Calculated properties

We ran PBEsol on antifluorite magnesium stannide (Fm-3m) and found that its volume is 25.5 Å³/atom. In experiments on it, the volume is 25.80 Å³/atom (diffraction).
We ran PBEsol on RuCo5 (P-62m) and found that its volume is 10.7 Å³/atom.
When PtCoAl (P63/mmc) is calculated with PBEsol, the volume is 12.8 Å³/atom.
We ran r2SCAN on c-zirconium(IV) nitride (I-43d) and found that its volume is 11.1 Å³/atom. When it is measured, the volume is 10.94 Å³/atom (diffraction).
When In2CuVS4 (Amm2) is calculated with PBEsol, the volume is 21.9 Å³/atom.
We ran r2SCAN+D3(BJ) on Hf2TiSSe5 (P3m1) (under biaxial strain of +1.5% in the (0001) plane) and found that its volume is 24.1 Å³/atom.
When V2CrMo (P4/mmm) is calculated with MACE-MPA-0 (machine-learned potential), the volume is 13.6 Å³/atom.
We ran r2SCAN on AgCu2PS4 (I-42m) and found that its volume is 18.4 Å³/atom.
We ran r2SCAN on CuNi2AuIn2 (Cmmm) (-3% uniaxial deformation along [001]) and found that its volume is 17.1 Å³/atom.
We ran HSE06 on LiCu3 (Pm-3m) and found that its volume is 12.2 Å³/atom.
When GaAl3P3As (Pm) is calculated with HSE06, the volume is 21.0 Å³/atom.
When Pb2CdHgSe4 (I-42m) is calculated with HSEsol, the volume is 33.2 Å³/atom.